{"compound": "TbRu3B2", "space_group": "P6/mmm", "system": "O substituting for B, 16.7% O", "method": "PBEsol", "a [Å]": 5.464, "lattice parameter c [Å]": 2.961, "mean distance between the dopant and its 6 nearest neighbours [Å]": 2.146, "volumetric strain based on volume per atom [%]": -0.105}
{"compound": "CdIn2SnO6", "space_group": "R3", "method": "r2SCAN", "a [Å]": 5.517, "lattice parameter c [Å]": 14.62}
{"compound": "tetragonal Ta₆VFe", "space_group": "#139", "method": "r2SCAN", "a [Å]": 4.493, "lattice parameter c [Å]": 13.01}
{"compound": "tetragonal Pt₈Sb", "space_group": "#139", "method": "r2SCAN", "a [Å]": 8.427, "lattice parameter c [Å]": 4.001, "mass density [g/cc]": 19.66, "mean nearest-neighbour distance [Å]": 2.808, "shortest nearest-neighbor distance [Å]": 2.806}
{"compound": "tetragonal NiAu₂Zn", "space_group": "#123", "method": "r2SCAN", "a [Å]": 3.959, "lattice parameter c [Å]": 3.740}
{"compound": "hexagonal YbNi₅", "space_group": "#191", "method": "PBEsol", "a [Å]": 4.804, "lattice parameter c [Å]": 3.883, "measured": "a = 4.826, c = 3.976 Å (diffraction)"}
{"compound": "Mg8PdAu2", "space_group": "Immm", "system": "In substituting for Mg (next to 2 Au, 8 Mg and 2 Pd), 1 in 32", "method": "r2SCAN", "a [Å]": 4.494, "cell length b [Å]": 7.493, "lattice parameter c [Å]": 12.48, "mean distance between the dopant and its 12 nearest neighbours [Å]": 3.010, "volumetric strain based on volume per atom [%]": 0.256}
{"compound": "orthorhombic Y₃PAs₂", "space_group": "#71", "method": "r2SCAN", "a [Å]": 4.083, "cell length b [Å]": 5.780, "lattice parameter c [Å]": 12.26, "mass density [g/cc]": 5.139, "mean nearest-neighbour distance [Å]": 2.873, "average bond length from Y to its 6 closest atoms [Å]": 2.889}
{"compound": "monoclinic HfTiMo₂N₄", "space_group": "#12", "method": "r2SCAN", "a [Å]": 12.30, "cell length b [Å]": 2.937, "lattice parameter c [Å]": 5.062, "mass density [g/cc]": 9.436, "mean nearest-neighbour distance [Å]": 2.177, "lattice parameter β (conventional cell) [°]": 114.1}
{"compound": "orthorhombic Zn₃SSeTe", "space_group": "#44", "method": "r2SCAN", "a [Å]": 4.062, "cell length b [Å]": 4.063, "lattice parameter c [Å]": 17.05, "mass density [g/cc]": 5.134, "mean nearest-neighbour distance [Å]": 2.445, "shortest nearest-neighbor distance [Å]": 2.381}
{"compound": "K2Li2ThS4", "space_group": "C2/m", "system": "P substituting for S (next to 1 Li), 1 in 16", "method": "HSE06", "a [Å]": 14.92, "cell length b [Å]": 4.167, "lattice parameter c [Å]": 7.594, "mean distance between the dopant and the closest atom [Å]": 2.636, "volumetric strain based on volume per atom [%]": 0.712}
{"compound": "monoclinic Ga₇AlN₅P₃", "space_group": "#6", "system": "As on the N site (site 1 of 5), 1 out of 10", "method": "r2SCAN", "a [Å]": 5.715, "cell length b [Å]": 3.462, "lattice parameter c [Å]": 12.06, "mean distance between the dopant and its 4 nearest neighbours [Å]": 2.363, "volumetric strain based on volume per atom [%]": 4.242}
{"compound": "B2 ScRu", "space_group": "Pm-3m", "system": "Zr substituting for Sc, 1 in 16", "method": "r2SCAN", "a [Å]": 3.203, "mean distance between the dopant and its 8 nearest neighbours [Å]": 2.758, "volumetric strain based on volume per atom [%]": 0.343}
{"compound": "MgRh2Zn3Si2", "space_group": "P3m1", "system": "Ge substituting for Si (site 1 of 2), 1 in 8", "method": "r2SCAN", "a [Å]": 4.075, "lattice parameter c [Å]": 8.348, "mean distance between the dopant and its 3 nearest neighbours [Å]": 2.405, "volumetric strain based on volume per atom [%]": 0.608}
{"compound": "trigonal ordered PtS₀.₅Se₁.₅", "space_group": "#156", "system": "Br on the Se site (site 1 of 3), 3.7% Br substitution", "method": "r²SCAN+rVV10", "a [Å]": 3.687, "lattice parameter c [Å]": 10.55, "mean distance between the dopant and its 3 nearest neighbours [Å]": 2.659, "volumetric strain based on volume per atom [%]": 0.233}
{"compound": "monoclinic HfSeTe", "space_group": "#6", "method": "r²SCAN+D3(BJ)", "a [Å]": 6.678, "cell length b [Å]": 3.866, "lattice parameter c [Å]": 13.21, "mass density [g/cc]": 7.500, "mean nearest-neighbour distance [Å]": 2.737, "lattice parameter β (conventional cell) [°]": 90.33}
{"compound": "orthorhombic PtSi", "space_group": "Pnma", "system": "Ag substituting for Pt, 1 in 16", "method": "r2SCAN", "remark": "doubtful: the k-mesh, or the interpolation on it, may be too coarse", "a [Å]": 5.626, "cell length b [Å]": 3.619, "lattice parameter c [Å]": 5.964}
{"compound": "trigonal TiNbWN₃", "space_group": "#156", "method": "r2SCAN", "a [Å]": 2.895, "lattice parameter c [Å]": 8.488}
{"compound": "cubic Cu₆InO₈", "space_group": "#225", "method": "r2SCAN", "a [Å]": 9.130}
{"compound": "tetragonal Mn₃Co", "space_group": "#139", "method": "PBEsol", "remark": "doubtful", "a [Å]": 3.472, "lattice parameter c [Å]": 13.87, "mass density [g/cc]": 8.891, "mean nearest-neighbour distance [Å]": 2.447, "shortest nearest-neighbor distance [Å]": 2.446}
{"compound": "alpha-nickel(II) molybdate", "space_group": "#12", "system": "W on the Mo site (site 1 of 2), 25% W substitution", "method": "HSE06", "a [Å]": 9.605, "cell length b [Å]": 8.781, "lattice parameter c [Å]": 7.654, "mean distance between the dopant and its 4 nearest neighbours [Å]": 1.818, "volumetric strain based on volume per atom [%]": 0.211}
{"compound": "Cs₂HOCl", "system": "(010) slab, ~9 Å thick, indexed on the ordered crystal's axes", "method": "PBEsol", "a [Å]": 6.859, "cell length b [Å]": 9.048, "geometric thickness (center to center of the outermost atoms) [Å]": 9.004}
{"compound": "monoclinic Hf₆C₅O", "space_group": "#12", "method": "r2SCAN", "a [Å]": 5.671, "cell length b [Å]": 9.815, "lattice parameter c [Å]": 5.667}
{"compound": "tetragonal zirconium orthosilicate", "space_group": "#141", "system": "Mo on the Zr site, 1 out of 6", "method": "r2SCAN", "a [Å]": 6.599, "lattice parameter c [Å]": 5.990, "mean distance between the dopant and its 8 nearest neighbours [Å]": 2.189, "volumetric strain based on volume per atom [%]": -0.720}
{"compound": "Ti2Bi", "space_group": "I4/mmm", "method": "r2SCAN", "a [Å]": 4.150, "lattice parameter c [Å]": 14.26}
{"compound": "wurtzite-derived Mg₂PN₃", "system": "Cd on the P site, 12.5% Cd substitution", "method": "r2SCAN", "a [Å]": 9.820, "cell length b [Å]": 5.678, "lattice parameter c [Å]": 4.822, "mean distance between the dopant and its 4 nearest neighbours [Å]": 2.093, "volumetric strain based on volume per atom [%]": 3.915}
{"compound": "rhombohedral CoPt", "space_group": "#160", "method": "r2SCAN", "a [Å]": 2.679, "lattice parameter c [Å]": 51.86, "mass density [g/cc]": 15.70, "mean nearest-neighbour distance [Å]": 2.568, "shortest nearest-neighbor distance [Å]": 2.454, "measured": "CoPt (P4/mmm): density 15.5 g/cm³ (permanent magnet grade)"}
{"compound": "TiNb2Cu", "space_group": "P4mm", "method": "r2SCAN", "a [Å]": 3.289, "lattice parameter c [Å]": 5.979}
{"compound": "tetragonal AgAlSiTe₄", "space_group": "#82", "method": "r2SCAN", "a [Å]": 6.165, "lattice parameter c [Å]": 11.46}
{"compound": "monoclinic Sc₃InAl₂N₆", "space_group": "#6", "method": "r2SCAN", "a [Å]": 5.358, "cell length b [Å]": 3.106, "lattice parameter c [Å]": 7.624}
{"compound": "tetragonal Fe₆CoNi₃", "space_group": "#99", "system": "Ag on the Fe site (site 1 of 6), 16.7% Ag substitution", "method": "r2SCAN", "a [Å]": 2.648, "lattice parameter c [Å]": 17.20, "mean distance between the dopant and its 12 nearest neighbours [Å]": 2.729, "volumetric strain based on volume per atom [%]": 5.955}
{"compound": "trigonal CaMg₂PAs", "space_group": "#156", "method": "r2SCAN", "a [Å]": 4.285, "lattice parameter c [Å]": 7.037}